Calculated properties

At the PET-OMat-S (machine-learned potential) level, ZnIn2SnN4 [#25] shows a G_VRH of 57.25 GPa, a Young's modulus (Voigt–Reuss–Hill average) of 148.0 GPa, a highest phonon frequency at q = 0 for the cell used in the calculation of 605.7 cm⁻¹, a Poisson's ratio (Hill) of 0.292, a v_L (polycrystal) of 5.493 km s⁻¹ and a transverse acoustic velocity v_T in polycrystalline form of 2.975 km s⁻¹.
At the r²SCAN level, NaCl-type gallium phosphide (remark: doubtful; without LO-TO splitting) shows a maximum zone-center phonon frequency (no LO-TO splitting) of 135 cm⁻¹. In the lab, GaP (zinc blende, F-43m) shows a highest zone-centre phonon of 367.3 cm⁻¹ (300 K, Raman scattering).